[DFT-HSE06] CuAu-ordered CuGaSe₂: calculated bandgap = 0.95 eV [expt.: CuGaSe2 (chalcopyrite): band gap = 1.7 eV (direct, approximate)]
[DFT-r2SCAN] Na₄Zn₃S₅ (C2, #5): calculated bandgap = 2.44 eV
[DFT-HSE06] CuSiAsS (R3m, #160): calculated bandgap = 1.03 eV
[DFT-HSE06] Ba₂LaBiO₆ (C2/m, #12): calculated bandgap = 3.65 eV [expt.: band gap = 1.6 eV (optical absorption)]